Simulation summary

Q: What does r²SCAN give for CrGe3V12 (Pmmm, No. 47)?
A: The enthalpy of formation is -0.29 eV/atom.

Q: What does r²SCAN give for Au2Ga3Mg3Pd (P-62m, No. 189)?
A: The magnitude of C_Q(Pd) is 72.5 MHz, the highest pure quadrupole resonance frequency of palladium is 21.7 MHz, the electric field gradient V_zz at Ga is 4.05 ×10²¹ V/m², the EFG asymmetry parameter η at the Ga site is 0.56, the magnitude of C_Q(Ga) is 16.8 MHz and the highest pure quadrupole resonance frequency of gallium is 8.80 MHz.

Task: estimate the r²SCAN result for Co4Si2Ti (P4_2/mnm, No. 136).
Answer: volume-normalised absorption cross-section of a small spherical particle in water over 400–700 nm 14 μm²/μm³ and volume-normalised absorption cross-section of a small spherical particle in water over 700–1350 nm 4.0 μm²/μm³

Q: What does r²SCAN give for Cr2NiPt5 (Pbam)?
A: The enthalpy of formation is -0.32 eV/atom.

Task: estimate the r2SCAN+rVV10 result for HfSe3 (hafnium triselenide) (Cmcm, No. 63).
Answer: effective hole mass parallel to a 0.43 m_0, effective mass of holes in the c direction 0.52 m_0 and b-axis hole effective mass 1.6 m_0
In the lab, HfSe3 (P21/m) shows a hole mass of 1.17 m_e (along a, nano-ARPES) and a hole mass of 0.27 m_e (along b, nano-ARPES).

Task: estimate the r²SCAN result for Al5HfMn (P4/mmm, No. 123).
Answer: volume-normalised absorption cross-section of a small spherical particle in water over 400–700 nm 14 μm²/μm³ and volume-normalised absorption cross-section of a small spherical particle in water over 700–1350 nm 3.9 μm²/μm³

Q: What does r²SCAN give for Mo3NbW4 (Pmmm, No. 47)?
A: The G is 132 GPa, the Young's modulus is 343 GPa, the Poisson coefficient is 0.30, the volumetric mass density is 14.5 g cm⁻³, the incompressibility K is 282 GPa and the Ranganathan–Ostoja-Starzewski anisotropy index is 0.13.

Task: estimate the HSE06 result for Fe5O15Sr6 (P1, No. 1).
Answer: calculated direct band gap 1.92 eV